DFT results

Crystal  Symmetry  Case  Theory  Remark  Volume [A^3/atom]  experiment
ReRh5Ni2  I4/mmm, #139  under 8 GPa  PBEsol  -  12.6  -
Co2Ir4GaAl  P4/mmm, #123  -  MACE-MPA-0 (machine-learned potential)  -  13.4  -
YAgSSe  P21, #4  under 6 GPa  HSE06  -  21.3  -
RbLi2BrCl2  Immm, #71  -  HSE06  -  24.8  -
orthorhombic SiS2  -  -3% (010) biaxial strain  rev-vdW-DF2  -  23.4  unstrained SiS2 (Ibam): volume 24.96 Å³/atom (diffraction)
Ta8In  I4/mmm  -  r2SCAN+rVV10  -  18.2  -
Na2CuSbS4  Fmm2  -  PBEsol  doubtful: it relaxed to a cell whose proportions differ from the given one's by over 8%  24.0  -
LuAu2  P6/mmm, #191  uniaxial strain ∥ [0001]: +2.4%  WC  -  20.6  -
SnBiAs2  R3m, #160  -  BEEF-vdW  -  29.3  -
C28H18N2O2  P21/c, #14  under 3 GPa  rVV10  -  8.2  C28H18N2O2 (P21/c) at ambient pressure: volume 9.75 Å³/atom (296 K, diffraction)
Au3BiSe4  I-42m, #121  -  r2SCAN+D3(BJ)  -  27.4  -
Sc5Co4Sb  P4/mmm  no spin  r²SCAN  -  16.6  -
HfZrVS6  Cm, #8  FM spin arrangement  r2SCAN+D3(BJ)  -  21.1  -
infinite-layer SrCuO2  P4/mmm  -  CHGNet 0.3.0 (machine-learned potential)  -  13.6  -
stannite-type Cu2ZnGeTe4  -  -  PET-OMAD-S (machine-learned potential)  -  26.8  -
PtZrSnSe6  P-31m  -  rev-vdW-DF2  -  24.1  -